With RPBE, we obtain for the (001) facet of In3Ni in P4/nmm, no. 129 (spin polarization neglected) a surface energy σ of 0.31 J m⁻².

With r2SCAN meta-GGA, we obtain for the (100) facet of ordered In0.5Al0.5N in Pna2_1, no. 33 a surface energy σ of 1.85 J m⁻².

With r2SCAN+rVV10, we obtain for HgAg2SiSe4 in Pc, no. 7 an atomic volume of 25.3 A^3/atom.

Calculations on NiLi2O2 in P-3m1, no. 164 with r2SCAN+U yield an atomic volume of 8.3 A^3/atom. Measurements on NiLi2O2 (Immm) find a volume of 9.39 Å³/atom (diffraction).

Calculations on CdHgTeSe in R3m, no. 160 with HSE06 hybrid DFT yield a calculated Eg of 0.40 eV.

With r2SCAN meta-GGA, we obtain for the (101) surface of NaAgAl2(CO3)2(OH)4 in C2/m a surface energy σ of 0.41 J m⁻².

Calculations on Ba2PdPt in P-3m1 with r2SCAN meta-GGA yield a K0 of 47 GPa.

Calculations on Mo3Ta5AsSe15 in Cm, no. 8 with r2SCAN+rVV10 yield an atomic volume of 21.5 A^3/atom.

Calculations on Bi2O3 in Cmcm, no. 63 with HSE06 hybrid DFT yield a formation enthalpy of -1.09 eV per atom. When Bi2O3 (P21/c) is measured, the formation enthalpy is -573.9 kJ/mol.

With r2SCAN meta-GGA, we obtain for ordered TiGe0.5Si1.5 in Pmmn, no. 59 a magnetic moment per atom of 0.00 μB/atom.

Calculations on PdTe2 in P-3m1, no. 164 with HSE06 hybrid DFT yield a calculated Eg of 0.00 eV. In experiments on it, the band gap is 0 eV (C6, a metal, no gap).

With r2SCAN meta-GGA, we obtain for Al3Si33BC36 in Cm, no. 8 a K0 of 222 GPa.

Calculations on PmBO3 in Pnma, no. 62 with r2SCAN meta-GGA yield a ρ_calc of 5.90 g/cc and an energy relative to competing phases of -75 meV per atom.

With r2SCAN meta-GGA, we obtain for Hf5BN3 in Cm, no. 8 a calculated Eg of 0.00 eV.

With r2SCAN+rVV10, we obtain for ordered Sn0.75Ge0.25Se in Pm, no. 6 an atomic volume of 26.4 A^3/atom.

With r2SCAN+rVV10, we obtain for Be4Sb2Te3 in I41/amd an atomic volume of 23.6 A^3/atom.